orthorhombic Nb-Rh compound Nb2Rh3 (Immm) by vdW-DF => N(E) within ~0.2 eV of E_F 0.894 states/eV per atom
SF6 (Im-3m), at 6 GPa by GW (G₀W₀@HSE06) => calculated band-gap energy 13.41 eV
monoclinic AlGa2SbSe3 (Cm) by HSE06 => Sb-site bond length averaged over the 4 nearest neighbours 2.627 angstrom
CsK2Cu3C6 (C2/m) by HSE06 => Cu-site bond length averaged over the 2 nearest neighbours 1.857 angstrom
orthorhombic yttrium lutetium tantalum oxide (YLu2TaO7) (Cmcm), +2.25% biaxial strain in the (001) plane by HSE06 => cell volume per atom 13.3 Å³ per atom
tetragonal iron nickel silicide (Fe2Ni9Si) (P4/mmm) by rVV10 => cell volume per atom 11.2 Å³ per atom
tetragonal Nb-Mo-Ru-Ag compound Nb2MoRu4Ag (P4/mmm), -2% biaxial strain in the (001) plane by r2SCAN => lattice parameter a 4.285 angstrom, lattice parameter c 6.665 angstrom, calculated density 10.77 g cm⁻³, mean nearest-neighbour distance 2.688 angstrom, minimum first-shell distance around Mo 2.661 angstrom, longest Mo–neighbour distance in the first coordination sphere 2.661 angstrom
trigonal iron cobalt germanide (Fe3Co4Ge2) (P-3m1) by SevenNet-l3i5 (machine-learned potential) => frequency of the lowest Γ-point optical mode (negative values denote imaginary frequencies) 74.86 cm^-1
cubic manganese iron silicide (MnFe2Si) (Fm-3m), +2% biaxial strain in the (001) plane, other dimensions held by r2SCAN => net magnetization 1.74 μ_B/atom [measured: unstrained MnFe2Si (Fm-3m): saturation moment per atom 0.55 μB (polycrystal, 3 K, vibrating sample magnetometry)]
CaRu2BPb2 (P4/mmm) by HSE06 => calculated band-gap energy 0.00 eV
tetragonal CSi7 (P-4m2), -3% uniaxial strain along [110] by MEAM (force field) => cell volume per atom 17.3 Å³ per atom
La2Ru3CoIn4 (P-4m2) by HSE12s => calculated band-gap energy 0.00 eV
NiMgAs (F-43m), on the lattice of NiZnAs by AM05 => N(E) within ~0.2 eV of E_F 0.486 states/eV per atom, average Fermi velocity 6.176 10⁵ m/s, maximum local spin moment 0.000 μ_B
tetragonal Ta-Fe-Al compound Ta2Fe3Al (P4/mmm) by PET-OMat-S (machine-learned potential) => elastic constant C44 83.66 GPa, VRH Poisson's ratio 0.318, longitudinal sound velocity v_l (polycrystalline) 5.217 km s⁻¹, transverse elastic wave velocity in the polycrystal 2.696 km s⁻¹, Debye temperature from elastic constants 377.1 K
monoclinic sodium manganese dioxide (NaMnO2) (P2/c), -0.75% uniaxial strain along [001] by PBEsol => lattice parameter a 2.832 angstrom, unit cell dimension b 6.300 angstrom, lattice parameter c 5.498 angstrom, calculated density 4.311 g cm⁻³, mean nearest-neighbour distance 2.014 angstrom, minimum first-shell distance around Mn 1.904 angstrom [measured: unstrained NaMnO2 (β, Pmmn): density 4.2 g/cm³]
monoclinic TeAsBr (C2/m) by rev-vdW-DF2 => directional harmonic mean hole mass ⟨1/m_h*⟩⁻¹ 0.587 m₀
Ga2Al4P3As3 (Pm), -1.5% biaxial strain in the (001) plane by PBEsol => cell volume per atom 21.1 Å³ per atom
TiMnO3 (R3c), -0.8% biaxial strain in the (0001) plane by rigid-ion Morse (force field) => energy difference ΔE with respect to the unstrained lattice 1.643 meV atom⁻¹, direction-averaged in-plane stress σ_ip (positive for tension) -3.038 GPa
tetragonal VSc2PO8 (I-4m2), at 1.5 GPa by HSE06 => calculated band-gap energy 4.54 eV [measured: ScV0.5P0.5O4 (alloy, I41/amd) at ambient pressure: band gap 3.46 eV (295 K, diffuse reflectance)]
V3S2Te4 (P3m1) by r2SCAN+rVV10 => N(E) within ~0.2 eV of E_F 0.314 states/eV per atom, spin polarization near the Fermi level 18.24 %, maximum local spin moment 1.349 μ_B
cubic Mg-Nb-Os-Al compound MgNbOsAl (F-43m) by PET-OMat-S (machine-learned potential) => compression modulus 170 GPa
tetragonal AlGaCo2Ir2Hf2 (P-4m2), -0.8% biaxial strain in the (001) plane by PBEsol (remark: doubtful) => net magnetization 0.24 μ_B/atom
cubic V-Cu compound VCu3 (Pm-3m) by r2SCAN => calculated density 7.962 g cm⁻³, mean nearest-neighbour distance 2.612 angstrom, lattice parameter a 3.693 angstrom, Cu-site bond length averaged over the 12 nearest neighbours 2.612 angstrom
monoclinic La-Y-Ag-Zn compound LaYAg3Zn (Cm), -1% biaxial strain in the (100) plane by r2SCAN => longest Zn–neighbour distance in the first coordination sphere 2.810 angstrom, (100) out-of-plane strain 1.168 %